Simulation summary

| compound | symmetry | theory | aggregate shear modulus [GPa] | isotropic Young's modulus [GPa] | effective isotropic Poisson ratio | elastic constant C11 [GPa] | elastic constant C12 [GPa] | elastic constant C13 [GPa] | expt. |
|---|---|---|---|---|---|---|---|---|---|
| CoF2 | P42/mnm | r2SCANh | 34.2 | 93.8 | 0.369 | 130 | 115 | 97.3 | shear modulus 39.2 GPa (single crystal, Voigt-Reuss-Hill average of measured single-crystal constants), Poisson's ratio 0.347 (rutile, 298 K, Hill average from single-crystal elastic constants, ultrasonic pulse) |
| Ca4GdO(BO3)3 | Cm | HSE06 hybrid DFT | 45.2 | 119 | 0.310 | 172 | 65.5 | 79.5 | - |